At the HSE level, Ca₃GeO (Imma, orthorhombic) (+2% uniaxial strain along [100]) shows a lattice constant a of 6.799 Å, a lattice constant b of 9.399 Å, a lattice constant c of 6.666 Å, a density of 3.257 g/cm³, a mean distance to the nearest neighbour of 2.522 Å and a shortest distance from Ca to its first shell of neighbours of 2.361 Å. Experiment gives Ca3GeO (Imma) a = 6.69, b = 9.45, c = 6.69 Å (powder X-ray diffraction, on the paper's own axes). At the r²SCAN level, AuIn₂ (Fm3̄m, cubic) (-1.5% uniaxial strain along [111]) shows a lattice constant a of 6.567 Å, a density of 10.01 g/cm³, a mean distance to the nearest neighbour of 2.827 Å, a shortest distance from In to its first shell of neighbours of 2.827 Å, a longest distance from In to its first shell of neighbours of 2.849 Å and a mean transverse strain of 0.544 %. As measured, unstrained AuIn2 (Fm-3m) has a density of 10.3 g/cm³. As measured, unstrained AuIn2 (fluorite, Fm-3m) has a = 6.502 Å. According to GGA-PBEsol, Mn₃N₂ (I4/mmm, tetragonal) (+1% biaxial strain in the (001) plane) (remark: not the ground state) has a lattice constant a of 2.824 Å, a lattice constant c of 11.79 Å, a density of 6.812 g/cm³, a mean distance to the nearest neighbour of 1.886 Å, a shortest distance from Mn to its first shell of neighbours of 1.853 Å and a longest distance from Mn to its first shell of neighbours of 2.013 Å. Measurements on unstrained Mn3N2 (tetragonal, I4/mmm) find a = 2.974, c = 12.126 Å. At the r²SCAN level, Ti2Ta3V3 (Immm) (at 10 GPa) shows a lattice constant a of 3.123 Å, a lattice constant b of 4.359 Å, a lattice constant c of 17.92 Å, a density of 10.77 g/cm³, a mean distance to the nearest neighbour of 2.656 Å and a shortest distance from V to its first shell of neighbours of 2.638 Å.